{"formula": "NbMoSSe3", "sg": "P3m1", "xc": "PBE+D3(BJ)", "lattice parameter along the a axis [Å]": 3.321, "unit cell dimension c [Å]": 12.43}
{"formula": "monoclinic Zn2Mg3O5", "sg": "C2/m, no. 12", "xc": "DFT-PBE", "lattice parameter along the a axis [Å]": 10.04, "b [Å]": 3.035, "unit cell dimension c [Å]": 7.421, "theoretical density [g/cm3]": 4.792, "⟨d_NN⟩ [Å]": 2.127, "lattice angle β of the conventional cell [°]": 119.6}
{"formula": "tetragonal TiCaBaO4", "sg": "I4mm, no. 107", "xc": "DFT-PBE", "lattice parameter along the a axis [Å]": 3.946, "unit cell dimension c [Å]": 12.78, "theoretical density [g/cm3]": 4.828, "⟨d_NN⟩ [Å]": 2.136, "mean nearest-neighbour (NN) distance of titanium for a coordination number of 6 [Å]": 1.982}
{"formula": "trigonal SnInAg", "sg": "P3m1, no. 156", "xc": "DFT-PBE", "lattice parameter along the a axis [Å]": 3.385, "unit cell dimension c [Å]": 7.268, "theoretical density [g/cm3]": 7.862, "⟨d_NN⟩ [Å]": 2.995, "minimum nearest-neighbour distance [Å]": 2.985}
{"formula": "rhombohedral InBNAs", "sg": "R3m, no. 160", "xc": "DFT-PBEsol", "lattice parameter along the a axis [Å]": 3.452, "unit cell dimension c [Å]": 17.18, "theoretical density [g/cm3]": 6.029, "⟨d_NN⟩ [Å]": 1.833, "minimum nearest-neighbour distance [Å]": 1.517}
{"formula": "triclinic MoTe4Br", "sg": "P-1, no. 2", "xc": "r2SCAN+D3(BJ)", "lattice parameter along the a axis [Å]": 6.850, "b [Å]": 7.884, "unit cell dimension c [Å]": 7.927}
{"formula": "monoclinic Bi2Sb2Se3Te3", "sg": "Cm, no. 8", "xc": "DFT-PBE", "lattice parameter along the a axis [Å]": 21.26, "b [Å]": 4.257, "unit cell dimension c [Å]": 7.397, "theoretical density [g/cm3]": 6.391, "⟨d_NN⟩ [Å]": 2.912, "lattice angle β of the conventional cell [°]": 96.02}
{"formula": "SnSi5C6", "sg": "P3m1", "case": "In substituting for Sn, 1 in 4", "xc": "DFT-PBEsol", "lattice parameter along the a axis [Å]": 3.149, "unit cell dimension c [Å]": 15.65, "⟨d⟩ from the doped site to its 4 NNs [Å]": 2.125, "relative change in volume per atom [%]": -0.192}
{"formula": "InAl3NAs3", "sg": "Cm", "xc": "DFT-PBEsol", "lattice parameter along the a axis [Å]": 7.779, "b [Å]": 7.720, "unit cell dimension c [Å]": 6.560}
{"formula": "orthorhombic NiRuSi2", "sg": "Pmn2_1, no. 31", "case": "aluminum-on-silicon substitution (site 2 of 2), 6.25% Al", "xc": "DFT-PBE", "lattice parameter along the a axis [Å]": 3.045, "b [Å]": 5.498, "unit cell dimension c [Å]": 6.242, "⟨d⟩ from the doped site to its 8 NNs [Å]": 2.523, "relative change in volume per atom [%]": 0.481}
{"formula": "tetragonal Cr2InAgO8", "sg": "I-4, no. 82", "xc": "DFT-PBE", "remark": "doubtful", "lattice parameter along the a axis [Å]": 4.960, "unit cell dimension c [Å]": 11.63}
{"formula": "rutile germanium dioxide", "sg": "P4_2/mnm, no. 136", "case": "fluorine-on-oxygen substitution, 1 in 16", "xc": "DFT-r2SCAN", "lattice parameter along the a axis [Å]": 4.463, "unit cell dimension c [Å]": 2.924, "⟨d⟩ from the doped site to its 3 NNs [Å]": 2.074, "relative change in volume per atom [%]": 3.853}
{"formula": "tetragonal WO3", "sg": "P4/ncc", "measured": "a = 5.288, c = 7.863 Å (diffraction); WO3 (P21/c): density 7.16 g/cm³ (specific gravity)", "xc": "DFT-PBE", "lattice parameter along the a axis [Å]": 5.341, "unit cell dimension c [Å]": 7.969, "theoretical density [g/cm3]": 6.775, "⟨d_NN⟩ [Å]": 1.842, "minimum nearest-neighbour distance [Å]": 1.769}
{"formula": "GaAl2As3", "sg": "Imm2", "case": "Si substituting for Al, 25% Si", "xc": "DFT-PBEsol", "lattice parameter along the a axis [Å]": 4.036, "b [Å]": 12.00, "unit cell dimension c [Å]": 5.660, "⟨d⟩ from the doped site to its 4 NNs [Å]": 2.411, "relative change in volume per atom [%]": -0.662}
{"formula": "hexagonal WSeS (tungsten sulfoselenide)", "sg": "P-6m2, no. 187", "xc": "PBE+D3(BJ)", "lattice parameter along the a axis [Å]": 3.214, "unit cell dimension c [Å]": 12.47}
{"formula": "tetragonal Y2MgS4", "sg": "I4_1/amd, no. 141", "case": "lead-on-yttrium substitution, 1 in 8", "xc": "DFT-PBEsol", "lattice parameter along the a axis [Å]": 7.816, "unit cell dimension c [Å]": 11.11, "⟨d⟩ from the doped site to its 6 NNs [Å]": 2.796, "relative change in volume per atom [%]": 0.709}